DFT results

compound & space group & case & measured & functional & remark & result \\
\hline
Mg2ZnO3 & P-3m1 & - & - & r²SCAN & - & electron band mass 0.34 m₀ \\
hcp elemental ruthenium & No. 194 & - & bulk modulus 320.8 GPa (300 K) & GGA-PBEsol & - & compression modulus 351 GPa \\
cubic strontium hafnium oxide & No. 221 & - & - & r²SCAN & doubtful & directional harmonic mean hole mass ⟨1/m$_{h}$*⟩⁻¹ 1.260 m₀ \\
InAlO$_{3}$ & No. 221 & - & - & GGA-PBE & - & volume 10.3 Å3/atom \\
TaNbC$_{2}$ & No. 44 & - & - & r²SCAN & - & calculated energy gap 0.00 eV \\
Ba$_{3}$Cd$_{2}$Sb$_{4}$ & No. 12 & under uniaxial strain of +2% in the [010] direction & Ba3Cd2Sb4 (C2/m): a = 17.835, b = 4.867, c = 7.684 Å (120 K, X-ray diffraction, on the paper's own axes) & GGA-PBE & - & unit-cell edge length a 18.06 Å; length of lattice vector b 5.031 Å; unit cell dimension c 7.745 Å; density ρ 5.720 g/cm^3; average distance from each atom to its closest neighbor 3.149 Å; smallest first-neighbour distance of barium 3.476 Å \\
In$_{2}$SeS & No. 164 & - & - & PBE+D3(BJ) & - & directional harmonic mean hole mass ⟨1/m$_{h}$*⟩⁻¹ 0.186 m₀; isotropic shear modulus μ (Hill approximation) 15.11 GPa; Young's modulus (Voigt–Reuss–Hill average) 38.52 GPa; elastic stiffness c11 67.65 GPa; elastic stiffness c12 22.26 GPa \\
NiAs-type nickel sulphide & - & - & - & GGA-PBE & - & DOS within ~0.2 eV of E$_{F}$ 0.627 states/eV per atom \\